Computed values

PBEsol run on Ag₃PS₄(100) slab (Pmn2₁, no. 31), film thickness 3.8 Å finished: electron affinity = 3.5 eV
LDA run on TiSnS₄(110) slab (Imma, no. 74), film thickness 7.5 Å finished: electron affinity = 5.6 eV
PBEsol run on alpha-Ga2O3 (R-3c), (0001) surface, 13.4 Å film finished: electron affinity = 4.1 eV [lab value: Ga2O3 (C2/m): electron affinity = 4 eV]
LDA run on MgCd₄STe₄(010) slab (Cm, no. 8), film thickness 6.9 Å finished: electron affinity = 3.9 eV
LDA run on PbSeO₃(001) slab (P2₁/m, no. 11), film thickness 19.2 Å (remark: doubtful: the cells may differ in a second way, such as a distortion that only some of them made, so their differences needn't come from the stated change) finished: electron affinity = 3.0 eV
BLYP run on Bi₃SbS₂Te₄(010) slab (Cm, no. 8), film thickness 8.4 Å finished: electron affinity = 3.9 eV
PBE run on InAl₂N₃(112̄0) slab (P3m1, no. 156), film thickness 6.5 Å finished: electron affinity = 4.1 eV
PBE run on monoclinic InGaO3 (C2/m), (100) surface, 19.0 Å film finished: electron affinity = 4.8 eV
PBE+U run on Sr₂ZrTiO₆(100) slab (I4/m, no. 87), film thickness 11.2 Å finished: electron affinity = 2.7 eV
PBEsol run on Ga₄AlSb₅(112̄0) slab (R3m, no. 160), film thickness 8.8 Å finished: electron affinity = 4.0 eV
optB86b-vdW run on orthorhombic GeS (Pnma, no. 62), sheet, 4L finished: electron affinity = 3.8 eV [lab value: GeS (Pnma): electron affinity = 4.11 eV (photoemission ionisation energy minus band gap)]
rev-vdW-DF2 run on PbSnO2 (P4mm), sheet, 1 layer (remark: doubtful) finished: electron affinity = 3.4 eV